First-principles data

- TiTaCo2Si2 in Amm2, biaxially strained by -1.2% in the (010) plane: r2SCAN+SOC volume per atom 12.9 Å³ per atom
- Ta2VIr3Rh3Zn3 in Imm2: HSE06 volume per atom 14.2 Å³ per atom
- In2AlN3 in I-4m2, biaxially strained by +1.5% in the (001) plane: HSE06 calculated Eg (direct) 1.533 eV
- 1T-vanadium diselenide in P-3m1, uniaxially strained by -1% along [0001]: HSE06+D3(BJ) calculated VBM–CBM gap 0.00 eV
- PtS (platinum monosulfide) in P4_2/mmc: PBEsol calculated VBM–CBM gap 0.46 eV; vs experimental value: band gap = 0.64 eV (tetragonal, B17, polycrystal, thermal gap, p-type)
- Rb2AgAsF6 in Fm-3m, lattice parameters set to Rb2NaAsF6 values: r2SCAN average nearest-neighbor distance ⟨dNN⟩ 2.252 Å, avg. NN distance at the Ag site (6 neighbors) 2.297 Å
- In3Ga5Se5S3 in P3m1, pressurized to 4 GPa: HSE06+D3(BJ) calculated VBM–CBM gap 1.41 eV
- spinel cadmium indate: PBEsol volume per atom 13.9 Å³ per atom; vs experimental value: volume = 13.75 Å³/atom (diffraction)
- Hg5SeTe4 in I-4m2: r2SCAN+D3(BJ)+SOC (remark: doubtful: it includes the strain energy of another functional's geometry) enthalpy of formation -0.21 eV per atom
- GaAl2N3 in Imm2, +1.5% uniaxial strain along [001]: HSE06 calculated Eg (direct) 4.531 eV; vs experimental value: GaAl2N3 (alloy, P63mc): band gap = 4.87 eV (film, optical transmittance and reflectance)
- CdHfO3 (cadmium hafnate) in R-3, biaxially strained by +1.6% in the (10-10) plane: AM05 calculated VBM–CBM gap 2.84 eV
- Nb2TiMo2 in I4/mmm: PBEsol (remark: without LO-TO splitting) top zone-centre optical mode 237 1/cm
- CoPt3O6 in Cmmm, at 4 GPa: HSE06 (remark: not the ground state; without LO-TO splitting) top zone-centre optical mode 792 1/cm
- SrMg2Y in P4/mmm: r2SCAN volume per atom 31.9 Å³ per atom
- Zr2TaRu6Sn3 in Cmmm: mBEEF (remark: doubtful: it includes the strain energy of another functional's geometry) enthalpy of formation -0.46 eV per atom
- MgY2F8 in C2/m, uniaxial strain ∥ [010]: +3%, transverse dimensions constant: HSE06 calculated Eg (direct) 9.477 eV